Computed values

| Crystal | Symmetry | System | Functional | Result | experimental value |
|---|---|---|---|---|---|
| Ni1 Pd2 Zn1 | Fm3̄m, no. 225 | V_Zn⁰, 32-atom simulation cell, with respect to the elemental phases | PET-OMat-S (machine-learned potential) | formation energy E_f 2.21 eV | - |
| scheelite ScVO₄ | - | - | PET-MAD-S 1.6 (machine-learned potential) | atomic volume 10.5 Å³ per atom | ScVO4 (I41/amd): volume 11.72 Å³/atom (diffraction) |
| ordered MgZr₀.₅Ti₀.₅ | P4mm, no. 99 | - | HSE06 | density of states N(E) averaged over approximately EF ± 0.2 eV 0.422 states/eV per atom; average Fermi velocity 4.527 10⁵ m/s | - |
| (001)-oriented Bi2 Pd5 Sr1 surface | Immm, no. 71 | 11.5 Å slab | r2SCAN+SOC | WF 4.23 eV | - |
| Bi1 F1 Se2 Sr1 | P4/nmm, no. 129 | 2D form, 2-layer slab | HISS | conduction-band effective mass 0.10 m₀ | - |
| (010)-oriented Hg3 S2 Se1 surface | Cmc2₁, no. 36 | 3.6 Å slab | r²SCAN | ⟨dNN⟩ 2.496 Å; film thickness t from the outermost nuclear positions 2.048 Å; shortest interatomic distance d_min 2.471 Å | - |
| TiCo2Ni | P4/mmm | - | PBEsol+DMFT | largest local d moment surviving at long times in the paramagnet 0.439 μB; largest instantaneous d-shell magnetic moment 1.615 μB | - |
| Ba2 Fe3 O9 Sr1 | P3̄m1, no. 164 | - | r²SCAN | density of states N(E) averaged over approximately EF ± 0.4 eV 0.158 states/eV per atom; spin polarisation near the Fermi level 31.41 %; maximum spin magnetic moment on a single atom 3.406 μB; excess enthalpy over a mechanical mixture of Pm3̄m BaFeO₃ and Pm3̄m SrFeO₃ 6.124 meV/atom | - |